{"compound": "monoclinic ordered Cd0.5Hg0.5S", "space_group": "Cm", "method": "MACE-MPA-0+D3(BJ) (machine-learned potential)", "bulk modulus K [GPa]": 56}
{"compound": "ZrSiO4", "space_group": "C2221", "measured": "ZrSiO4 (I41/amd): volume = 10.94 Å³/atom (diffraction)", "method": "DFT-PBE", "mean atomic volume [Å³ per atom]": 21.5}
{"compound": "B2 ZrRu", "space_group": "Pm-3m", "method": "DFT-PBE", "bulk modulus K [GPa]": 183}
{"compound": "Ge", "system": "sheet", "method": "RPBE", "remark": "without LO-TO splitting", "highest Γ-point phonon frequency [cm⁻¹]": 310}
{"compound": "tetragonal Si2CGe", "space_group": "I-42d", "system": "+1.5% (100) biaxial strain", "method": "DFT-PBEsol", "mean atomic volume [Å³ per atom]": 15.2}
{"compound": "orthorhombic VCaAsBr", "space_group": "Pmm2", "method": "DFT-PBEsol", "electronic density of states near the Fermi level (within about 0.2 eV) [states/eV per atom]": 0.472, "⟨v_F⟩ [10⁵ m/s]": 2.784, "spin polarization near the Fermi level [%]": 99.65, "largest local spin magnetic moment μ_spin [Bohr magnetons]": 2.377}
{"compound": "hexagonal NbWS3Te", "space_group": "P-6m2", "method": "DFT (LDA)", "theoretical bandgap [eV]": 0.00}
{"compound": "cubic HfN", "space_group": "Fm-3m", "system": "in the TiN lattice", "measured": "unstrained HfN (B1, Fm-3m): Debye temperature = 421 K (calorimetric, computed per mole of metal atoms, not per mole of all atoms, low-temperature specific heat)", "method": "CHGNet 0.3.0 (machine-learned potential)", "polycrystalline longitudinal sound velocity [km/s]": 7.170, "transverse sound velocity v_t of the polycrystalline aggregate [km/s]": 2.704, "Debye temperature Θ_D from the average sound velocity [K]": 430.0}
{"compound": "PtSSe", "system": "sheet", "method": "DFT-r2SCAN", "remark": "doubtful", "EA [eV]": 4.86}
{"compound": "BiGaO3", "space_group": "R3c", "system": "-2.25% biaxial strain in the (0001) plane", "method": "DFT-PBEsol", "strain perpendicular to the (0001) plane [%]": 1.521}
{"compound": "rutile HfO2", "method": "DFT-r2SCAN", "lowest optical phonon frequency at Γ (imaginary shown as negative) [cm⁻¹]": 99.79}
{"compound": "monoclinic Sn3Ge2Si", "space_group": "Cm", "method": "DFT-PBEsol", "ΔE_f [eV per atom]": 0.08}
{"compound": "Fe2Co3Au3", "space_group": "P4mm", "method": "PET-OMat-S (machine-learned potential)", "stiffness matrix element C44 [GPa]": 65.61, "isotropic Poisson ratio (VRH)": 0.355, "polycrystalline longitudinal sound velocity [km/s]": 4.061, "transverse sound velocity v_t of the polycrystalline aggregate [km/s]": 1.927, "Debye temperature Θ_D from the average sound velocity [K]": 268.0}
{"compound": "tetragonal Ni2CaSi2", "space_group": "I4/mmm", "system": "under 6 GPa", "method": "PET-MAD-S 1.6 (machine-learned potential)", "mean atomic volume [Å³ per atom]": 14.3}
{"compound": "Ti2SSe3", "system": "sheet, on the lattice of Sn2SSe3", "method": "DFT-r2SCAN", "remark": "doubtful", "average electron effective mass [mₑ]": 1.27}
{"compound": "hexagonal W2MoN3", "space_group": "P-62c", "system": "-1% (11-20) biaxial strain", "method": "DFT-PBEsol", "lattice parameter along the a axis [Å]": 4.903, "lattice constant c [Å]": 5.663, "D_calc [g/cm3]": 14.12, "mean NN distance [Å]": 2.161, "minimum first-shell coordination distance d_min of N [Å]": 2.154, "maximum first-shell bond length around nitrogen [Å]": 2.181}